[LDA] KTaO3 (space group Pm-3m), started as Pm-3m: theoretical smallest direct gap = 2.727 eV; vs measured: smallest direct gap 4.35 eV (single crystal, spectroscopic ellipsometry)
[PBEsol] magnesium scandium selenide (space group I-42m), on the lattice of MgAl2Se4 (remark: without LO-TO splitting): highest phonon wavenumber at q = 0 (without LO–TO splitting) = 342 cm^-1